Calculated properties

W2TeO9 [Cmmm], +3% shear, axes [100] and [001] / HSE06@PBE / theoretical min. direct gap: 3.066 eV
BiAlO3 [R3m], -2.4% biaxial strain in the (0001) plane / HSE06@PBE / theoretical min. direct gap: 3.990 eV
SnSi2O6 [C2] / PBE+SOC / theoretical min. direct gap: 3.551 eV
PbTe (lead monotelluride), two-dimensional (2D) nanosheet / HSE06@PBE / theoretical min. direct gap: 1.461 eV
Ba3HfSn2O9 [P4/mmm], in the unit cell of Sr3HfSn2O9 / mBJ / theoretical min. direct gap: 4.039 eV
Sn2CO6 [C222] / HSE06 / theoretical min. direct gap: 3.328 eV
NiAs-type manganese monoselenide [P6_3/mmc], (0001) biaxial strain, ε = +3% / HSE06 / theoretical min. direct gap: 2.424 eV / largest local magnetic moment (spin contribution): 4.425 Bohr magnetons [experiment: MnSe (F-43m): band gap 3.4 eV (film)]
zinc-blende aluminum monophosphide [F-43m] / GW (G0W0 from LDA) / theoretical min. direct gap: 3.809 eV [experiment: smallest direct gap 3.6 eV (cubic, 4.2 K, at Γ point)]
TiSi2O6 [C222] / BLYP / theoretical min. direct gap: 4.005 eV
SnPtS2Se2 [C2/m] / rVV10 / theoretical min. direct gap: 0.878 eV
Pb2SnGeS4, two-dimensional (2D) nanosheet / PBE / theoretical min. direct gap: 1.138 eV
ordered Sn0.5Si0.5O2 [Cmmm], (010) biaxial strain, ε = +2% / LDA / theoretical min. direct gap: 1.141 eV
Ba3ZrTi2O9 [P4mm] / PBE0 / theoretical min. direct gap: 4.125 eV
ordered W0.25Mo0.75S2 [P-6m2] / PBE0@PBE / theoretical min. direct gap: 2.757 eV
TiO2 (titanium(IV) oxide) [Fd-3m] / r²SCAN+D3(BJ)-ATM / theoretical min. direct gap: 3.805 eV [experiment: TiO2 (anatase, I41/amd): smallest direct gap 3.98 eV (experiment quoted from earlier work)]
ZnTe (zinc telluride) [F-43m] / GW (G0W0 from PBE) / theoretical min. direct gap: 2.046 eV [experiment: band gap 2.28 eV (cubic, 300 K, direct)]